* Ge5SiN8 in I-4, -1.5% equibiaxial strain in (100): DFT (PBEsol) volume 10.9 Å³ per atom
* Al2AsSb in Cm, Cm-type order, 61% pairs of dissimilar atoms: DFT (PBEsol) volume 26.0 Å³ per atom
* CaFe2SiO6 in Cc: PBE+U volume 12.0 Å³ per atom
* AlBP2 in P-6m2: DFT-LDA volume 14.5 Å³ per atom
* HgTe in F-43m, at 1 GPa: PBE+D3 volume 34.9 Å³ per atom [measured: HgTe (F-43m) at ambient pressure: volume = 33.70 Å³/atom (diffraction)]
* Cd4SeTe3 in Pm: DFT (PBEsol) volume 32.7 Å³ per atom
* Au3CuSn4 in P2/m, -2.4% equibiaxial strain in (010): DFT (PBE) volume 22.3 Å³ per atom
* Zn2SSe in Ima2: DFT (PBE) volume 21.8 Å³ per atom
* KLiNb2O6 in R32, at 12 GPa: DFT (PBE) volume 11.4 Å³ per atom
* Fe3Co6GeSi2 in P-3m1: DFT (PBEsol) volume 10.9 Å³ per atom
* bcc Fe in Im-3m: DFT (PBE) volume 11.5 Å³ per atom [measured: volume = 11.77 Å³/atom (300 K, diffraction)]
* Cu4NH in P-43m, +2.4% equibiaxial strain in (001): PBE+D3 volume 10.9 Å³ per atom
* Ba2ZrTiO6 in Fm-3m, uniaxial strain ε = +1% along [001]: DFT (PBEsol) volume 13.6 Å³ per atom
* Li2RhAl in F-43m, +1.2% uniaxial strain along [110]: DFT (PBEsol) volume 13.1 Å³ per atom [measured: unstrained Li2RhAl (F-43m): volume = 13.57 Å³/atom (diffraction)]
* ZrGeO4 in Cmmm: DFT (PBE) volume 11.5 Å³ per atom [measured: ZrGeO4 (I41/a): volume = 10.41 Å³/atom (diffraction)]
* GaB3As2Sb2 in P3m1, uniaxial strain ε = +1.6% along [0001]: DFT (PBEsol) volume 18.2 Å³ per atom